When BaCaZnBi2 in Cmc21 (+1% biaxial strain in the (001) plane) is calculated with HSE06, the calculated smallest direct gap is 0.489 eV.
When AlIn₃S₆ in Cm, no. 8 (+1.2% shear strain between [100] and [010]) is calculated with LDA (remark: doubtful: the cells may differ in a second way, such as a distortion that only some of them made, so their differences needn't come from the stated change), the calculated smallest direct gap is 0.853 eV.
We ran HSE06 on InCdPS in R3m, no. 160 (-2.4% uniaxial strain along [0001]) and found that its calculated smallest direct gap is 1.666 eV.
We ran DSH on SnAlAgTe₄ in I4̄, no. 82 and found that its calculated smallest direct gap is 1.807 eV.
We ran HSE06 on CaAl2Si2-type Cd₂BaAs₂ (at 2 GPa) and found that its calculated smallest direct gap is 1.084 eV. Experimentally, Cd2BaAs2 (CaAl2Si2-type trigonal, P-3m1) at ambient pressure has a band gap of 0.4 eV (ceramic, four-probe electrical resistivity versus temperature).
We ran HSE06 on Li2CN2 in R-3m and found that its calculated smallest direct gap is 5.559 eV.
When SbP₃O₄F₄ in P1, no. 1 (on the lattice of AsP3O4F4) is calculated with r2SCAN+D4, the calculated smallest direct gap is 4.047 eV.
When In₃Ru in P4₂/mnm, no. 136 (+2% biaxial strain in the (110) plane, other dimensions held) is calculated with revTPSS, the calculated smallest direct gap is 0.482 eV.
When TaPO₅ in P4/nmm, no. 129 is calculated with HSE06, the calculated smallest direct gap is 5.930 eV.
When pyrochlore Lu2Ti2O7 in Fd-3m (-0.5% uniaxial strain along [001]) is calculated with rev-vdW-DF2, the calculated smallest direct gap is 2.628 eV.
When alpha-Ga2O3 in R-3c (+1% biaxial strain in the (10-10) plane) is calculated with HSE06, the calculated smallest direct gap is 4.620 eV. Measurements on unstrained Ga2O3 (α (corundum), R-3c) find a smallest direct gap of 5.3 eV.
We ran PBEsol on molybdenum dinitride in P6₃/mmc, no. 194 and found that its calculated smallest direct gap is 1.305 eV.
When PbBa₄O₅ in I4, no. 79 (+3% biaxial strain in the (001) plane, other dimensions held) is calculated with HISS+SOC, the calculated smallest direct gap is 4.056 eV.
When PNO₂Cl₆ in C2/m, no. 12 is calculated with HSE06+D3(BJ), the calculated smallest direct gap is 2.288 eV.
When Sc₂YLi₃S₃Te₃ in P31m, no. 157 (+0.8% biaxial strain in the (10-10) plane) is calculated with PBEsol, the calculated smallest direct gap is 1.426 eV.
We ran HSE06 on Al5P2AsSb2 in R3m (on the lattice of Ga5P2AsSb2) and found that its calculated smallest direct gap is 1.236 eV.
When CdHg3Zn4S8 in P3m1 is calculated with B1WC, the calculated smallest direct gap is 1.238 eV.
We ran HSE06+D3(BJ) on sulfuric acid in C2/c, no. 15 (at 3 GPa) and found that its calculated smallest direct gap is 9.186 eV.
When Ga₄ScN₅ in I4̄m2, no. 119 (on the lattice of ScAl4N5) is calculated with HSE06, the calculated smallest direct gap is 3.642 eV.
We ran vdW-DF3-opt2 on stannous oxide in P6₃mc, no. 186 and found that its calculated smallest direct gap is 0.919 eV. Measurements on SnO (P4/nmm) find a smallest direct gap of 2.27 eV.
When SrLiAs in P4/nmm, no. 129 (on the lattice of LiSrP) is calculated with HSE06, the calculated smallest direct gap is 1.276 eV.
When zircon-type hafnium orthosilicate (at 15 GPa) is calculated with HSE06, the calculated smallest direct gap is 7.502 eV.
When Sr₂Ca₂SbBiO in I4mm, no. 107 (-2% uniaxial strain along [001]) is calculated with WC, the calculated smallest direct gap is 0.869 eV.
When Ge₃Si₆C in Cm, no. 8 is calculated with HSE06, the calculated smallest direct gap is 0.955 eV and the hole mass (harmonic mean over directions) is 0.207 m_e.